FeMgClBr₃, freestanding sheet by WC → work function 5.1 eV
orthorhombic PdPbS₂ [#74] by PET-MAD-S 1.6 (machine-learned potential) → energy of formation -0.5 eV per atom
rhombohedral GaScO₃ [#155] by DFT-PBE → mean electron mass 0.46 electron masses
rhombohedral Co₉MoTa₂ [#166], under uniaxial strain of +1.6% in the [0001] direction, other dimensions fixed by PET-OMat-S (machine-learned potential) → energy relative to the unstrained cell 3.812 meV/atom, uniaxial stress, positive in tension 6.298 GPa
wolframite-type gallium orthotantalate by DFT-PBEsol (remark: doubtful) → hole mass (harmonic mean over directions) 2.068 m_e
ZrSe2 [Fm-3m] by DFT (LDA) (remark: doubtful) → density of states within about 0.2 eV of the Fermi level 0.500 states/eV per atom
WC-type niobium(III) nitride by rSCAN → volume 11 Å³ per atom [observed: volume 10.44 Å³/atom (diffraction)]
Co [Im-3m] by DFT-r2SCAN → volume 11 Å³ per atom [observed: Co (Fm-3m): volume 11.13 Å³/atom (291 K, diffraction)]